First-principles data

AgAuZn4Zr2 (space group No. 38) / r2SCAN / a-axis lattice constant: 4.376 angstrom / unit-cell edge length b: 6.368 angstrom / cell length c: 9.736 angstrom / ρ_calc: 9.166 g/cc / mean nearest-neighbour (NN) spacing: 2.731 angstrom
MoPt (space group Pmma), -1% uniaxial strain along [100] / r2SCAN / a-axis lattice constant: 4.431 angstrom / unit-cell edge length b: 2.734 angstrom / cell length c: 4.970 angstrom / ρ_calc: 16.06 g/cc / mean nearest-neighbour (NN) spacing: 2.734 angstrom / minimum distance from Pt to its nearest neighbors: 2.734 angstrom; vs experiment: MoPt (Pmma): a = 4.475, b = 2.729, c = 4.914 Å (on the paper's own axes); unstrained MoPt (phase not stated): density 15.7 g/cm³ (approximate)
GePt6Si2 (space group No. 69) / r2SCAN / a-axis lattice constant: 5.598 angstrom / unit-cell edge length b: 6.055 angstrom / cell length c: 16.83 angstrom / ρ_calc: 15.12 g/cc / mean nearest-neighbour (NN) spacing: 2.484 angstrom / minimum distance from Si to its nearest neighbors: 2.478 angstrom
Al4As5In2Sb (space group No. 156), pressurized to 2 GPa / HSE06 / a-axis lattice constant: 4.130 angstrom / cell length c: 20.27 angstrom / ρ_calc: 4.624 g/cc / mean nearest-neighbour (NN) spacing: 2.483 angstrom / minimum distance from Al to its nearest neighbors: 2.425 angstrom / distance from aluminum to the furthest atom in its first coordination sphere: 2.582 angstrom
Nb3Ta8 (space group No. 12), pressurized to 3 GPa / r2SCAN / a-axis lattice constant: 15.47 angstrom / unit-cell edge length b: 4.638 angstrom / cell length c: 5.461 angstrom / ρ_calc: 14.63 g/cc / mean nearest-neighbour (NN) spacing: 2.824 angstrom / minimum distance from Nb to its nearest neighbors: 2.808 angstrom
Sn2Cd2Se3Te (space group C2/m), at 1 GPa / r2SCAN / a-axis lattice constant: 13.82 angstrom / unit-cell edge length b: 4.223 angstrom / cell length c: 7.230 angstrom / ρ_calc: 6.618 g/cc / mean nearest-neighbour (NN) spacing: 2.866 angstrom / minimum distance from Te to its nearest neighbors: 3.014 angstrom
HfSe6TaZr (space group No. 146) / r2SCAN+D3(BJ) / a-axis lattice constant: 6.341 angstrom / cell length c: 18.61 angstrom / ρ_calc: 7.106 g/cc / mean nearest-neighbour (NN) spacing: 2.619 angstrom
FOPu (space group No. 129) / PBEsol / a-axis lattice constant: 3.911 angstrom / cell length c: 5.638 angstrom / ρ_calc: 10.74 g/cc / mean nearest-neighbour (NN) spacing: 2.376 angstrom; vs experiment: a = 4.05, c = 5.72 Å (PbFCl type); FOPu (tetragonal): density 9.76 g/cm³ (293 K)
Bi2S4Sb (space group No. 74), -2% axial strain in the [100] direction / r2SCAN / a-axis lattice constant: 7.758 angstrom / unit-cell edge length b: 11.15 angstrom / cell length c: 8.573 angstrom / ρ_calc: 5.981 g/cc / mean nearest-neighbour (NN) spacing: 2.806 angstrom / minimum distance from Bi to its nearest neighbors: 2.791 angstrom
Ag2CoCu3Sn2 (space group No. 6), pressurized to 8 GPa / r2SCAN / a-axis lattice constant: 4.579 angstrom / unit-cell edge length b: 4.361 angstrom / cell length c: 5.797 angstrom / ρ_calc: 10.08 g/cc / mean nearest-neighbour (NN) spacing: 2.607 angstrom / minimum distance from Ag to its nearest neighbors: 2.607 angstrom
CrV4 (space group No. 166), -1% axial strain in the [0001] direction / r2SCAN / a-axis lattice constant: 4.178 angstrom / cell length c: 12.71 angstrom / ρ_calc: 6.632 g/cc / mean nearest-neighbour (NN) spacing: 2.495 angstrom / minimum distance from V to its nearest neighbors: 2.464 angstrom / distance from vanadium to the furthest atom in its first coordination sphere: 2.929 angstrom
Mo2Co3 (space group P3m1), at 12 GPa / PBEsol / a-axis lattice constant: 2.594 angstrom / cell length c: 20.37 angstrom / ρ_calc: 10.32 g/cc / mean nearest-neighbour (NN) spacing: 2.463 angstrom / avg. NN distance at the Co site (12 neighbors): 2.530 angstrom
K2Ti4O9 (space group C2/m), at 4 GPa / HSE06 / a-axis lattice constant: 17.88 angstrom / unit-cell edge length b: 3.744 angstrom / cell length c: 11.88 angstrom / ρ_calc: 3.605 g/cc / mean nearest-neighbour (NN) spacing: 1.923 angstrom / minimum distance from Ti to its nearest neighbors: 1.695 angstrom; vs experiment: K2Ti4O9 (C2/m): a = 18.25, b = 3.79, c = 12.01 Å (on the paper's own axes)
CrNTi (space group No. 129) / r2SCAN / a-axis lattice constant: 2.950 angstrom / cell length c: 7.089 angstrom / ρ_calc: 6.131 g/cc / mean nearest-neighbour (NN) spacing: 2.011 angstrom
NTi (space group No. 187) / r2SCAN / a-axis lattice constant: 2.892 angstrom / cell length c: 2.714 angstrom / ρ_calc: 5.228 g/cc / mean nearest-neighbour (NN) spacing: 2.151 angstrom / shortest interatomic distance involving Ti: 2.151 angstrom; vs experiment: NTi (cubic, Fm-3m): density 5.4 g/cm³ (293 K)
NiSe4W (space group No. 13), -0.75% axial strain in the [100] direction / r2SCAN / a-axis lattice constant: 5.391 angstrom / unit-cell edge length b: 6.992 angstrom / cell length c: 6.116 angstrom / ρ_calc: 8.047 g/cc / mean nearest-neighbour (NN) spacing: 2.423 angstrom / minimum distance from Ni to its nearest neighbors: 2.405 angstrom
MoSe6W2 (space group No. 187), ε_biax = -0.75% in the (0001) plane / HSE06+D3 / a-axis lattice constant: 3.241 angstrom / cell length c: 20.32 angstrom / ρ_calc: 8.426 g/cc / mean nearest-neighbour (NN) spacing: 2.507 angstrom / minimum distance from W to its nearest neighbors: 2.510 angstrom / distance from tungsten to the furthest atom in its first coordination sphere: 2.510 angstrom
SSc4Zr (space group No. 15) / r2SCAN / a-axis lattice constant: 15.23 angstrom / unit-cell edge length b: 5.927 angstrom / cell length c: 6.370 angstrom / ρ_calc: 3.633 g/cc / mean nearest-neighbour (NN) spacing: 2.622 angstrom / cell angle beta (conventional cell): 105.5 deg
HfSSe2TaTe (space group No. 6), ε_biax = -1.2% in the (001) plane / r2SCAN+rVV10 / a-axis lattice constant: 6.211 angstrom / unit-cell edge length b: 3.576 angstrom / cell length c: 25.47 angstrom / ρ_calc: 7.948 g/cc / mean nearest-neighbour (NN) spacing: 2.597 angstrom / minimum distance from Ta to its nearest neighbors: 2.487 angstrom
Cl5Hf2O (space group No. 139), ε_biax = +1% in the (001) plane / r2SCAN / a-axis lattice constant: 7.069 angstrom / cell length c: 8.900 angstrom / ρ_calc: 4.109 g/cc / mean nearest-neighbour (NN) spacing: 2.297 angstrom / minimum distance from O to its nearest neighbors: 1.930 angstrom / distance from oxygen to the furthest atom in its first coordination sphere: 1.930 angstrom
BrH3Pb (space group No. 36), pressurized to 2.5 GPa / HSE06+D3 / a-axis lattice constant: 7.179 angstrom / unit-cell edge length b: 5.604 angstrom / cell length c: 8.423 angstrom / ρ_calc: 5.686 g/cc / mean nearest-neighbour (NN) spacing: 1.891 angstrom / minimum distance from Br to its nearest neighbors: 2.544 angstrom
BC3Hf4 (space group No. 221), +0.8% axial strain in the [111] direction / r2SCAN / a-axis lattice constant: 4.683 angstrom / ρ_calc: 12.30 g/cc / mean nearest-neighbour (NN) spacing: 2.341 angstrom / minimum distance from Hf to its nearest neighbors: 2.341 angstrom / distance from hafnium to the furthest atom in its first coordination sphere: 2.341 angstrom / mean strain normal to the load axis: -0.176 %
CaNi2Sb2 (space group No. 139) / r2SCAN / a-axis lattice constant: 4.343 angstrom / cell length c: 10.71 angstrom / ρ_calc: 6.593 g/cc / mean nearest-neighbour (NN) spacing: 2.671 angstrom / shortest interatomic distance involving Ni: 2.489 angstrom
CrB-type BNb (space group No. 63), +2% axial strain in the [100] direction / r2SCAN / a-axis lattice constant: 3.362 angstrom / unit-cell edge length b: 8.711 angstrom / cell length c: 3.150 angstrom / ρ_calc: 7.468 g/cc / mean nearest-neighbour (NN) spacing: 2.149 angstrom / minimum distance from Nb to its nearest neighbors: 2.424 angstrom; vs experiment: BNb (Cmcm): a = 3.296, b = 8.722, c = 3.165 Å (polycrystal, 295 K, powder X-ray diffraction, on the paper's own axes); unstrained BNb (orthorhombic, Cmcm): density 7.6 g/cm³ (theoretical density)